[r2SCAN meta-GGA] ZnBa (Cmcm): density = 4.827 g/cm³, mean distance to the nearest neighbour = 2.969 Å, lattice constant a = 5.355 Å, lattice constant b = 11.29 Å, lattice constant c = 4.612 Å, shortest distance from Zn to another atom = 2.491 Å
[mBEEF] Ag4Zn2Al (I4/mmm) (remark: doubtful: it includes the strain energy of another functional's geometry): formation energy = 0.0 eV/atom
[PET-OMat-S (machine-learned potential)] MgRhSb (F-43m) (remark: without LO-TO splitting): highest zone-center phonon frequency = 239 cm-1
[DFT (PBEsol)] ordered Ga₀.₂Al₀.₈As₀.₂Sb₀.₈ (R3m), (0001) biaxial strain, ε = +1.5%: strain normal to the (0001) plane = -0.892 %
[DFT-LDA] discandium trisulfide (Sc₂S₃) (R-3) (remark: doubtful: it includes the strain energy of another functional's geometry): formation energy = -2.0 eV/atom; vs measured: Sc2S3 (Fddd): formation enthalpy = -1171.5 kJ/mol (298 K)
[HSE06 hybrid DFT] Al₃RhCo₂ (Cmmm), keeping the Ru₂RhAl₃ lattice: calculated band gap = 0.0 eV
[PBEsol+D3(BJ)] In₂LiSbTe₂ (I-4m2), (110) biaxial strain, ε = +1.5%: energy relative to the unstrained cell = 1.359 meV/atom, mean in-plane stress, positive in tension = 0.540 GPa
[optB88-vdW] GaRu₂Sc₃ (P4/mmm): density of states within about 0.2 eV of the Fermi level = 0.514 states/eV per atom
[Stillinger-Weber (force field)] Zn₆SSe₅ (P3m1): shear modulus (Hill average) = 29.32 GPa, Young's modulus (Hill average) = 77.04 GPa, elastic constant C11 = 106.2 GPa, elastic constant C12 = 49.98 GPa, elastic constant C13 = 47.65 GPa, elastic constant C33 = 117.8 GPa
[EAM (force field)] C11b PdTi₂: volume = 17 Å³/atom; vs measured: volume = 16.00 Å³/atom (diffraction)
[DFT (PBEsol)] Sr2PbS4 (P21/m): volume = 27 Å³/atom
[HSE06 hybrid DFT] La₂Ba₂O₅ (C2/m): volume = 20 Å³/atom
[DFT (PBEsol)] MgAlIn2 (I-4m2), +3% biaxial strain in the (001) plane, other dimensions held (remark: doubtful): energy relative to the unstrained cell = 12.25 meV/atom
[DFT-LDA] Ru₂CaS₂O₄ (C2) (remark: doubtful: it includes the strain energy of another functional's geometry): energy of mixing from CaRu2O6 and CaRu2S6 in the P-31m structure = 105.0 meV/atom
[PET-OMat-S (machine-learned potential)] Ag₃Cs₃P₂ (R-3m): volume = 33 Å³/atom
[r²SCAN+D3(BJ)] CuC₄N₃ (Ima2) (remark: doubtful: it relaxed to a cell whose proportions differ from the given one's by over 8%): volume = 14 Å³/atom
[HSE12s+SOC] Al₂CuRu₃ (P3m1): calculated band gap = 0.0 eV
[DFT-LDA] RhTiP (F-43m): calculated band gap = 0.8 eV
[DFT (PBEsol)] IrTi₅ (P4/mmm) (remark: without LO-TO splitting): highest zone-center phonon frequency = 312 cm-1
[AM05] Sn₂AuNi₃ (P-3m1): calculated band gap = 0.0 eV
[DFT-LDA] B20 ruthenium monosilicide, -3% uniaxial strain parallel to [001] (remark: doubtful: the gap is so narrow that the bands may be crossed or inverted): calculated smallest direct gap = 0.291 eV; vs measured: unstrained RuSi (P213): band gap = 0.31 eV (activated resistivity)
[DFT (PBEsol)] SnHgLi₂SeTe₃ (Cm): mean distance from the Li site to its 4 nearest neighbours = 2.653 Å
[DFT-LDA] SnHgAg₂STe₃ (Cm), 8 GPa: volume = 23 Å³/atom
[PET-MAD-S 1.6 (machine-learned potential)] Ca2Ge2Te3Se (Pm): transverse speed of sound in a polycrystal = 2.352 km/s, elastic Debye temperature = 251.3 K